First-principles data

ZrO2 (space group P42/nmc) was studied in PET-OMat-S+D3(BJ) (machine-learned potential), where its shear modulus (Hill average) equals 74.81 GPa, its Young's modulus (Hill average) equals 197.2 GPa, its elastic constant C11 equals 364.6 GPa, its elastic constant C12 equals 212.7 GPa, its elastic constant C13 equals 60.33 GPa and its elastic constant C33 equals 285.7 GPa. In experiments on it, the Young's modulus is 210 GPa (tetragonal, ceramic, approximate value, Y2O3-stabilised). In experiments on ZrO2 (phase not stated), the shear modulus is 95 GPa (ceramic, 298 K, dense, CaO-stabilised). Zr2GeSi3 (space group C2) was studied in PET-OMat-S (machine-learned potential), where its volume equals 17.2 Å³/atom. lithium bismuthate (space group R$\bar{3}$c, no. 167) (under biaxial strain of -1% in the (0001) plane) was studied in DFT-PBE, where its lattice constant a equals 5.398 Å, its lattice constant c equals 14.58 Å, its density equals 7.145 g/cm³, its mean distance to the nearest neighbour equals 1.946 Å, its shortest distance from Bi to its first shell of neighbours equals 2.132 Å and its longest distance from Bi to its first shell of neighbours equals 2.132 Å. TlY$_3$P$_4$ (space group Pm$\bar{3}$m, no. 221) was studied in DFT (r2SCAN), where its bulk modulus equals 84 GPa. Ni$_2$PdCoGe$_4$ (space group Pm, no. 6) was studied in DFT-PBEsol, where its volume equals 13.6 Å³/atom. Within DFT (r2SCAN), ordered ScIn$_{0.5}$Ga$_{0.5}$O$_3$ (space group Cm, no. 8) (-0.75% strain applied along the [010] axis) is found to have a computed smallest direct gap of 3.898 eV. Within hybrid DFT (HSE06), cubic sodium selenoantimonate is found to have a computed smallest direct gap of 1.864 eV. Within GW (G0W0 from PBE), wurtzite GaP (space group P63mc) (+1% uniaxial strain along [11-20], other dimensions held) is found to have a computed band gap of 1.99 eV. In the lab, GaP (P63mc) shows a band gap of 2.19 eV (nanostructure, film, 10 K, photoluminescence excitation). Within HSE06@PBE, ordered Ga$_{0.5}$Al$_{0.5}$As (space group P3m1, no. 156) (constrained to the GaAlP$_2$ lattice) is found to have a computed band gap of 1.84 eV. PbBa (space group Cmcm, no. 63) was studied in DFT-PBEsol, where its density of states at the Fermi level equals 0.404 states/eV per atom and its mean Fermi velocity equals 3.864 10⁵ m/s. Ga2PAs (space group Pm) (+2.4% biaxial strain in the (010) plane) was studied in SevenNet-l3i5 (machine-learned potential), where its energy relative to the unstrained cell equals 10.20 meV/atom and its mean in-plane stress, positive in tension equals 3.028 GPa. Within DFT (r2SCAN), a 2D sheet of gallium selenide is found to have a hole mass (harmonic mean over directions) of 2.754 m_e and a mean in-plane Young's modulus of the sheet of 77.24 N/m. Within DFT-PBEsol, HfSnO$_4$ (space group Cmmm, no. 65) is found to have a shear modulus (Hill average) of 97.03 GPa, a Young's modulus (Hill average) of 252.0 GPa, a Poisson's ratio (Hill average) of 0.299, a longitudinal speed of sound in a polycrystal of 6.451 km/s and a transverse speed of sound in a polycrystal of 3.456 km/s. Within DFT (LDA), HfZrNi2Sn2 (space group R3m) (+2% uniaxial strain along [0001]) is found to have a lattice constant a of 4.213 Å, a lattice constant c of 21.17 Å, a density of 9.561 g/cm³, a mean distance to the nearest neighbour of 2.590 Å, a shortest distance from Ni to its first shell of neighbours of 2.586 Å and a longest distance from Ni to its first shell of neighbours of 2.653 Å. Within PBE+D3(BJ), ordered NbW$_{0.5}$Mo$_{0.5}$S$_4$ (space group Pmm2, no. 25) is found to have a longest distance from S to its first shell of neighbours of 2.465 Å. Within revTPSS, NbZrHf$_2$O$_8$ (space group Amm2, no. 38) (remark: doubtful: it includes the strain energy of another functional's geometry) is found to have a formation energy of -3.19 eV/atom. AgSrAs (space group P6$_3$/mmc, no. 194) was studied in DFT (r2SCAN) (remark: without LO-TO splitting), where its highest zone-center phonon frequency equals 175 cm-1. Within DFT (r2SCAN), ordered Zn$_3$Ga$_{0.5}$Al$_{1.5}$O$_6$ (space group Cm, no. 8) (under biaxial strain of -1% in the (001) plane) is found to have a computed smallest direct gap of 2.107 eV. Within DFT (LDA), Ge$_2$ScGaTe$_5$ (space group P3m1, no. 156) (remark: doubtful: it includes the strain energy of another functional's geometry) is found to have a formation energy of -0.39 eV/atom. IrNiGe2 (space group Pmc21) was studied in PET-OMat-S (machine-learned potential), where its formation energy equals -0.30 eV/atom. BiCoO3 (space group R3c) (+2% biaxial strain in the (0001) plane, other dimensions held) was studied in MACE-MPA-0 (machine-learned potential), where its energy relative to the unstrained cell equals 6.350 meV/atom and its mean in-plane stress, positive in tension equals 3.994 GPa. Co$_2$RhTa (space group P4/mmm, no. 123) (under biaxial strain of +0.75% in the (100) plane) was studied in DFT-PBE, where its computed band gap equals 0.00 eV. La$_2$CH (space group R$\bar{3}$m, no. 166) was studied in DFT-PBE, where its density of states within about 0.2 eV of the Fermi level equals 0.439 states/eV per atom and its mean Fermi velocity equals 4.169 10⁵ m/s. Within WC, YAlO3 (space group I4/mcm) (at 2 GPa) is found to have an enthalpy relative to the R-3c structure of 19.12 meV/atom. Ir$_6$LaLuB$_4$ (space group P6/mmm, no. 191) was studied in DFT-PBEsol, where its volume equals 13.4 Å³/atom. zinc blende cadmium telluride (space group F$\bar{4}$3m, no. 216) was studied in SevenNet-0 (machine-learned potential), where its volume equals 36.4 Å³/atom. Measurements on it find a volume of 34.01 Å³/atom (diffraction). PtNbS$_2$Se$_2$ (space group P2/m, no. 10) was studied in PBE+D3(BJ), where its volume equals 20.4 Å³/atom. HfZnCu$_2$S$_4$ (space group I$\bar{4}$, no. 82) was studied in PET-OMAD-S (machine-learned potential), where its bulk modulus equals 83 GPa. Within DFT-PBE, lanthanum oxide (space group P6/mmm, no. 191) (under biaxial strain of -2% in the (0001) plane) is found to have a volume of 22.6 Å³/atom. When unstrained La2O3 (Ia-3) is measured, the volume is 18.62 Å³/atom (diffraction). Within WC, RhFeGe (space group P$\bar{6}$2m, no. 189) is found to have a net magnetic moment of 0.97 μB/atom. Within HSEsol, V$_2$CdSe$_4$ (space group Fd$\bar{3}$m, no. 227) is found to have a net magnetic moment of 0.57 μB/atom. Within DFT-PBE, calcium metaplumbate (space group Pm$\bar{3}$m, no. 221) is found to have a volume of 15.3 Å³/atom.